First-principles data

| formula | space group | system | functional | result | lab value |
|---|---|---|---|---|---|
| Ce3CrN | Pm-3m | - | DFT-r2SCAN | net magnetic moment μ 1.34 Bohr magnetons per atom | - |
| trigonal SSe$_5$Ti$_2$Zr | P3m1 | - | TM | DOS within ~0.2 eV of E$_F$ 0.199 states/eV per atom | - |
| orthorhombic Cu$_2$LaSi$_2$ | Fmmm | - | DFT-PBEsol | atomic volume 16.6 A^3/atom | - |
| monoclinic AgAuBa$_2$O$_4$ | C2/m | - | r2SCAN-L | atomic volume 18.0 A^3/atom | - |
| orthorhombic NiSiZn | Imma | - | DFT-HSE06 | atomic volume 13.9 A^3/atom | - |
| rhombohedral PtSe | R3m | (0001)-plane biaxial strain: +3% | DFT-r2SCAN | calculated VBM–CBM gap 0.00 eV | - |
| SiP | R3m | +3% uniaxial strain along [1-100], other dimensions held | HSE06+D3(BJ) | calculated minimum direct energy gap 2.322 eV | unstrained SiP (Cmc21): band gap = 1.71 eV |
| trigonal F$_6$GeLiRb | P312 | - | PBEsol+D3(BJ) | average electron effective mass 0.77 mₑ | - |
| chalcopyrite AlGaP$_2$ | - | - | DFT-r2SCAN | a-axis length 5.461 Å; cell length c 10.93 Å; calculated density 3.233 g/cm3; average nearest-neighbour interatomic distance 2.365 Å; distance from aluminum to the closest atom in its first coordination shell 2.365 Å; largest Al–ligand distance in the first coordination shell 2.365 Å | - |
| monoclinic Ba$_2$CaS$_4$Sn | P2/m | - | PET-MAD-S 1.6 (machine-learned potential) | atomic volume 28.3 A^3/atom | - |
| orthorhombic CoGdSi$_3$ | Fmm2 | - | DFT-r2SCAN | net magnetic moment μ 1.39 Bohr magnetons per atom | - |
| LiCdBiF6 | P3 | - | AM05 | m$_h$* (harmonic average over directions) 1.679 mₑ | - |